First-principles data

4H-SnS<sub>2</sub>, 2D form, 1L nanosheet
functional: HSEsol
calculated smallest direct gap: 2.634 eV
observed: bulk SnS2 (CdI2 type, P-3m1): smallest direct gap = 2.88 eV (single crystal, forbidden direct transitions, optical absorption)

CsCl-type CsH
functional: HSEsol
calculated smallest direct gap: 3.505 eV
observed: CsH (Fm-3m): band gap = 4.4 eV (at zero pressure)

BN [P-6m2], 2D form, 3 ML
functional: HSE
calculated smallest direct gap: 5.960 eV
observed: BN (hexagonal (layered), P63/mmc): smallest direct gap = 6.42 eV (film, 300 K, photocurrent excitation spectroscopy)

HgBaO<sub>2</sub>(11-20) slab [R-3m], 6.3 Å thick
functional: PBE0@PBE
calculated smallest direct gap: 4.365 eV

Bi<sub>2</sub>Te<sub>2</sub>Se [R3m], 2D form, 1L nanosheet
functional: HSE06@PBE
calculated smallest direct gap: 1.904 eV
observed: Bi2Te2Se (R-3m): band gap = 0.3 eV (n-type)

InGa2P3 [Imm2]
functional: HSE06@PBE
calculated smallest direct gap: 2.105 eV

BaHCl [P4/nmm], (100) surface, 4.4 Å film
functional: rSCAN
calculated smallest direct gap: 4.438 eV

alpha-SnSe, 2D form, 1L nanosheet
functional: optB88-vdW
calculated smallest direct gap: 1.014 eV
observed: bulk SnSe (Pnma): smallest direct gap = 1.3 eV

wurtzite ZnSe(11-20) slab [P6<sub>3</sub>mc], 8.1 Å thick
functional: GGA-PBEsol
calculated smallest direct gap: 2.421 eV
observed: bulk ZnSe (wurtzite, P63mc): band gap = 2.8 eV (300 K, direct)

Bi<sub>2</sub>Se<sub>3</sub> [Pnma]
functional: HSE06@PBE
calculated smallest direct gap: 1.446 eV
observed: Bi2Se3 (rhombohedral, R-3m): band gap = 0.3 eV (single crystal)

TiSiC<sub>2</sub>(11-20) slab [R3m], 4.8 Å thick
functional: HSE03
calculated smallest direct gap: 0.637 eV

2H-WTe2 [P63/mmc], sheet, 2 layers
functional: B3LYP
calculated smallest direct gap: 1.827 eV